Computed values

Compound & Symmetry & Case & experimental value & Theory & Formation energy from the elements [eV atom⁻¹] \\
\hline
RhB & P63/mmc & - & - & r2SCAN & -0.43 \\
LaRh & P6$_{3}$/mmc, hexagonal & - & LaRh (Cmcm): formation enthalpy -113 kJ/mol (298 K, high temperature calorimetry) & r2SCAN & -0.81 \\
Bi$_{6}$NaZn & P6/mmm, hexagonal & - & - & r2SCAN & 0.07 \\
CoZnZr$_{3}$ & I4mm, tetragonal & - & - & r2SCAN & -0.23 \\
MoCo3Ni3 & P21/m & - & - & r2SCAN & -0.01 \\
NaMgSb & P4/nmm & - & - & HSEsol & -0.62 \\
Pd$_{12}$TiY$_{3}$ & Im-3m, cubic & - & - & r2SCAN & -0.82 \\
AgTa$_{2}$Te$_{6}$Y & P-1, triclinic & - & - & r²SCAN+rVV10 & -0.65 \\
Cd$_{2}$Fe$_{2}$S$_{10}$Zn$_{5}$ & P-4, tetragonal & - & - & r²SCAN+rVV10 & -0.78 \\
Al$_{2}$Ba$_{2}$Te$_{5}$ & Aea2, orthorhombic & - & - & r2SCAN & -1.26 \\
Ba$_{3}$O$_{5}$Zn$_{2}$ & P4/mmm, tetragonal & - & - & r2SCAN & -2.08 \\
LuNi$_{7}$O$_{12}$ & Im-3, cubic & - & - & r2SCAN & -1.37 \\
F$_{3}$V & R-3c, rhombohedral & - & formation enthalpy -1263 kJ/mol, or -3.272 eV/atom (quoted experimental enthalpy) & r²SCAN+U & -3.19 \\
PdGa2Se4 & Fd-3m & - & - & r²SCAN+rVV10 & -0.37 \\
Mn3Se2S & R-3m & - & - & r²SCAN+rVV10 & -0.98 \\
CsMn2P2 & I4/mmm & - & - & r2SCAN & -0.68 \\
O$_{4}$RuTi & I4$_{1}$md, tetragonal & - & - & r2SCAN & -2.22 \\
Ag2Zn2SiO5 & P63 & - & - & r2SCAN & -1.56 \\
Li3MnSiO4(O2) & P21/m & - & - & HSE06 & -2.02 \\
VBN2 & P63mc & - & - & r2SCAN & -0.94 \\
HfRh & Cmcm, orthorhombic & no spin & HfRh (phase not stated): formation enthalpy -191.6 kJ/mol, or -0.9929 eV/atom (calorimeter at 1400 K, high-temperature mixing calorimetry) & r2SCAN & -0.90 \\
kyanite (Al$_{2}$O$_{5}$Si) & P-1, triclinic & - & formation enthalpy -3.361 eV/atom (kyanite, 298 K) & HSE06 & -3.06 \\
N$_{4}$TiZr$_{2}$ & Pna2$_{1}$, orthorhombic & - & - & r2SCAN & -1.73 \\
S$_{6}$Sc$_{2}$SrTi & C2/c, monoclinic & - & - & r2SCAN & -2.06 \\